Computed values

At the PBEsol level, AgLiTe (Pnma) (at the lattice parameters of NaLiTe) shows a calculated band gap of 0.69 eV.
According to HISS, TiV2TaC4 (R3m) has a calculated band gap of 0.00 eV.
At the PBEsol level, Ta4NbW (C2/m) (ε_biax = -0.8% in the (010) plane) shows a calculated band gap of 0.00 eV.
According to GFN1-xTB (tight binding), wurtzite boron phosphide (P63mc) (+2.25% biaxial (11-20) strain at constant perpendicular cell length) has a calculated band gap of 2.29 eV. In the lab, unstrained BP (F-43m) shows a band gap of 2.0 eV (300 K).
According to LDA, Ag2PbCdCl6 (R3) has a calculated band gap of 2.30 eV.
According to r2SCAN0, thallium hexafluoroantimonate (R-3m) has a calculated band gap of 6.64 eV.
According to HSE06+D3, LuHBrI (P63mc) has a calculated band gap of 4.14 eV.
At the PBEsol level, Lu2Zr2Ag (I4/mmm) (at the lattice parameters of Sc2Zr2Ag) shows a calculated band gap of 0.00 eV.
According to TASK, ScGaAlN3 (I4mm) (+1.5% biaxial strain in the (110) plane) has a calculated band gap of 1.68 eV.
At the HSE06 level, RhPt (R-3m) shows a calculated band gap of 0.00 eV.
According to HSE06, BAl2As3 (P3m1) has a calculated band gap of 1.21 eV.
At the AM05 level, Ti2Nb2C3N (Cmmm) shows a calculated band gap of 0.00 eV.
At the PBEsol level, MgZn2Te3 (P3m1) shows a calculated band gap of 1.31 eV.
At the HSE06 level, cadmium germanium nitride (I-42d) shows a calculated band gap of 2.05 eV.
According to PBEsol, Rb2HgSe (Fm-3m) has a calculated band gap of 1.90 eV.
According to LDA, ordered K2S0.5Se0.5 (C2/m) has a calculated band gap of 1.43 eV.